DFT results

DFT-HSE06 gives Ir2NiCu2Al3 (space group No. 35) a DOS near EF (about ±0.4 eV) of 0.345 states/eV per atom.
CHGNet 0.3.0 (machine-learned potential) predicts that CaFe2BiO6 (space group No. 146) has a G_Hill of 37.32 GPa, an isotropic Young's modulus in the Voigt–Reuss–Hill (VRH) scheme of 91.80 GPa, a C11 of 154.5 GPa, a C12 of 73.45 GPa, a C13 of 26.82 GPa and a C33 of 50.07 GPa.
DFT-r2SCAN predicts that a (001)-oriented film of WNiSi (approximately 10 Å thick, indexed in the ordered unit cell, with Co on the outermost W sites) has a net magnetization of 0.24 μB per atom.
HISS gives a (010)-oriented surface of CuCdAlTe3 (space group No. 8) (film thickness 8.7 Å) an ionisation energy of 5.85 eV.
DFT-r2SCAN gives Te incorporated on the Se sublattice in ordered Hg0.5Zn0.5S0.5Se0.5 (space group No. 17) (25% Te doping) a theoretical max. energy gap near EF of 0.384 eV and a theoretical highest occupied to lowest unoccupied eigenvalue gap of 0.384 eV.
RS-DDH predicts that a neutral As-on-Al antisite (next to 4 P) in GaAl3P3As (space group Amm2) (32-atom cell) has a theoretical max. energy gap near EF of 0.743 eV and a theoretical highest occupied to lowest unoccupied eigenvalue gap of 0.743 eV.
r2SCAN0 gives SnGe3SeTe3 (space group Pm) a theoretical max. energy gap near EF of 1.403 eV and a theoretical highest occupied to lowest unoccupied eigenvalue gap of 1.403 eV.
DFT-r2SCAN predicts that a (11-20)-oriented surface of CuGePSe (space group No. 160) (film thickness 17.3 Å) has a surface formation energy of 0.56 J/m2.
DFT-HSE06 gives C incorporated on the O sublattice in cubic nickel oxide (1-in-16 replacement) (remark: not the ground state; doubtful: the cell's symmetry or starting geometry may have kept it from a lower structure) a theoretical highest occupied to lowest unoccupied eigenvalue gap of 0.000 eV.
DFT-PBEsol gives Se incorporated on the P sublattice (next to 2 Ga and 2 In) in ordered In0.2Ga0.4Al0.4P (space group No. 119) (20% Se doping) a theoretical max. energy gap near EF of 1.086 eV and a theoretical highest occupied to lowest unoccupied eigenvalue gap of 0.000 eV.
PET-OMAD-S (machine-learned potential) predicts that Zr3Au (space group P4/mmm) has a mean atomic volume of 20.8 Å³/atom. Experimentally, Zr3Au (Pm-3n) has a volume of 20.64 Å³/atom (diffraction).
DFT-r2SCAN predicts that Zr incorporated on the Hf sublattice (next to 6 N) in Hf2VCN2 (space group No. 156) (1-in-8 replacement) (remark: doubtful: the cells may differ in a second way, such as a distortion that only some of them made, so their differences needn't come from the stated change) has a ΔE_sub of 0.04 eV.
MS-B86bl predicts that a two-dimensional crystal of ordered ZrSe0.5Te1.5 (space group No. 164) (1 layer thick) has a DOS near EF (about ±0.2 eV) of 0.166 states/eV per atom.
WC gives a (010)-oriented surface of Sr2Bi2O2Te3 (space group No. 12) (film thickness 8.5 Å) (remark: doubtful: it includes the strain energy of another functional's geometry) a surface formation energy of 0.57 J/m2.
DFT-r2SCAN predicts that Pt substituting for Au in Au2Sn3 (space group R-3c) (1 in 12) has a ΔE_sub of -0.98 eV.
r2SCAN+D3(BJ)-ATM+SOC predicts that Ba3NF3 (space group No. 11) (remark: doubtful: it includes the strain energy of another functional's geometry) has an E_form of -2.91 eV/atom.